Simulation summary

zinc-blende FeN [F-43m]
functional: DFT (r2SCAN)
V/N: 9.3 Å3/atom
experiment: volume 9.99 Å³/atom (diffraction)

Ge11Si [Cm]
functional: GFN1-xTB (tight binding)
V/N: 24.2 Å3/atom

MgPb [Pmma]
functional: revPBE
V/N: 27.3 Å3/atom

Ni2AsBr [P-4m2], under uniaxial strain of +2.4% in the [100] direction
functional: WC
V/N: 18.0 Å3/atom

Pb3ZrTi2O9 [Pm], biaxial ε_∥ = +2.25%, (001) plane
functional: DFT (PBEsol)
V/N: 13.5 Å3/atom

K2ClI [R-3m]
functional: MACE-MPA-0 (machine-learned potential)
V/N: 38.8 Å3/atom

AgAl [P-6m2], biaxial ε_∥ = +1%, (0001) plane
functional: EAM (force field)
remark: doubtful: it relaxed to a cell whose proportions differ from the given one's by over 8%
V/N: 17.1 Å3/atom
experiment: unstrained AgAl (R-3m): volume 17.18 Å³/atom (diffraction)

LaGdB12 [Fm-3m], under uniaxial strain of +2% in the [110] direction
functional: DFT (PBEsol)
V/N: 10.0 Å3/atom

NbMo [Cmmm]
functional: DFT (PBE)
V/N: 16.9 Å3/atom

indium nitride (InN) [F-43m], biaxial ε_∥ = -3%, (001) plane
functional: DFT (PBEsol)
V/N: 15.1 Å3/atom
experiment: unstrained InN (P63mc): volume 15.39 Å³/atom (diffraction)

K2LaLuTe4 [C2/m]
functional: DFT (PBE)
V/N: 37.7 Å3/atom

In3Ga2Sb5 [Cm], -2.4% uniaxial strain along [100]
functional: DFT (PBEsol)
V/N: 31.7 Å3/atom

zinc metastannate (ZnSnO3) [R32], at a pressure of 2.5 GPa
functional: MACE-MPA-0 (machine-learned potential)
V/N: 11.7 Å3/atom

2H-lead iodide [P-3m1], biaxial ε_∥ = -2.25%, (0001) plane
functional: PET-OMat-S+D3(BJ) (machine-learned potential)
V/N: 40.8 Å3/atom
experiment: unstrained PbI2 (P-3m1): volume 41.79 Å³/atom (diffraction)

LuPtCd2 [P4/mmm]
functional: DFT (PBEsol)
V/N: 19.7 Å3/atom

YGaN2 [P3m1]
functional: DFT (PBEsol)
V/N: 14.7 Å3/atom